crystal	space group	system	lab value	functional	remark	result
C6H11AuCl2S3	P212121	under uniaxial strain of +2% in the [001] direction	-	rVV10	-	hole eff. mass (directional harmonic avg.) 5.000 mₑ; ΔE vs. the undeformed cell 0.232 meV/atom; uniaxial stress (+ tensile, − compressive) 0.373 GPa
InHf2P	P63/mmc	(0001)-plane biaxial strain: +1.5%, cell clamped out of plane	-	DFT-r2SCAN	-	DOS near E_F (about ±0.2 eV) 0.298 states/eV per atom; ΔE vs. the undeformed cell 7.010 meV/atom; mean biaxial stress (tension positive) 3.567 GPa
In4GaN5	R-3m	-	Ga0.2In0.8N (alloy, P63mc): band gap 0.98 eV (film, 10 K, photoluminescence)	DFT-HSE06	-	theoretical minimum direct energy gap 1.306 eV
NbZrHfSb	I4/mmm	in the unit cell of ZrTiNbSb	-	HISS	-	DOS near E_F (about ±0.2 eV) 0.373 states/eV per atom
Nb12WO33	C2	+1% biaxial strain in the (100) plane	-	DFT-HSE06	-	longest Nb bond length in the first coordination shell 2.282 Å; strain component in the direction normal to (100) -1.051 %
V2ZrS4	Cm	-	-	DFT-PBEsol	-	formation energy -1.24 eV atom⁻¹
HgCd2O3	Imm2	-	-	M05-2X	-	theoretical energy band gap 3.08 eV
Ir3PdGeSi3	R3	-	-	PET-OMat-S (machine-learned potential)	-	frequency of the lowest Γ-point optical mode (negative values denote imaginary frequencies) 76.99 1/cm
MnNb2O6 (manganese(II) niobate)	P42/mnm	-	-	DFT-PBEsol	-	largest atomic spin magnetic moment 4.005 Bohr magnetons
HgCu2GeOTe3	Cm	-	-	DFT-r2SCAN	doubtful: it includes the strain energy of another functional's geometry	formation energy -0.24 eV atom⁻¹
ZrSnO3	Amm2	biaxial ε_∥ = +1%, (010) plane	-	PET-OMat-S (machine-learned potential)	-	atomic volume 15.1 Å3/atom
C4H8N10O8	P-1	biaxial ε_∥ = +1.6%, (010) plane	-	r2SCAN+D3(BJ)	-	theoretical minimum direct energy gap 2.927 eV